Formula & Space group & System & Method & Remark & Result & experiment \\
\hline
HfZrNbN₃ & Imm2 & (010) facet, d_slab = 9.0 Å & PET-OMAD-S (machine-learned potential) & - & surface energy 1.34 J/m² & - \\
GeSi₂ & C2/c & - & PBE & - & shortest distance between two atoms other than H 2.356 Å & - \\
B₆P & R3̄m & - & LDA & - & volume 8.5 Å³ per atom & - \\
CuInO₂ & P3m1 & (112̄0) facet, d_slab = 3.4 Å & PET-OMat-S (machine-learned potential) & - & surface energy 0.45 J/m² & - \\
GeBiSbTe4 & R3m & sheet, 2 layers & LDA & doubtful & ionization energy 4.92 eV & - \\
rhombohedral WS₂ & - & isolated sheet, 2L & r2SCAN+D3(BJ)-ATM & - & electron affinity 3.97 eV & - \\
LaNbO₄ & I4₁/a & neutral argon interstitial, cell size N_atoms = 24 & HSE06@PBE & - & theoretical widest gap near the Fermi level 5.357 eV; theoretical gap between filled and empty levels 5.357 eV & undoped LaNbO4 (monoclinic fergusonite, C2/c): band gap 4.35 eV (powder, UV-vis diffuse reflectance) \\
ordered Hg₀.₂Zn₀.₈Se₀.₆Te₀.₄ & R3m & (112̄0) facet, d_slab = 4.2 Å & r2SCAN & - & surface energy 0.20 J/m² & - \\
WGeSi & I4mm & (100) facet, d_slab = 4.9 Å & PBEsol & - & density of states within about 0.2 eV of the Fermi level 0.479 states/eV per atom & - \\
WAlN2 & Cm & - & AM05 & doubtful: it includes the strain energy of another functional's geometry & formation energy -0.73 eV per atom & - \\
ordered LaMg₀.₇₅Zn₀.₂₅ & Im3̄m & neutral missing lanthanum atom, cell size N_atoms = 32 & r2SCAN & - & density of states within about 0.4 eV of the Fermi level 0.988 states/eV per atom & - \\
C40 VSi2 & P6422 & (0001) surface, 6.3 Å film & PBEsol & - & mean distance to the nearest neighbour 2.481 Å; distance between the film's outermost nuclei 4.338 Å; shortest distance between two atoms 2.433 Å & - \\